First-principles data

[vdW-DF] ordered Cd0.75Zn0.25O (space group I4/mmm): V/N = 13 Å³ per atom
[HSE06+D3(BJ)] TiS2 (space group P63mc), +0.8% biaxial strain in the (0001) plane: V/N = 18 Å³ per atom [measured: unstrained TiS2 (C2/m): volume 39.12 Å³/atom (diffraction)]
[PET-MAD-S 1.6+D3(BJ) (machine-learned potential)] AuCs3I2 (space group I4/mmm): V/N = 53 Å³ per atom
[r2SCAN] Cu2Pt (space group P-3m1): V/N = 13 Å³ per atom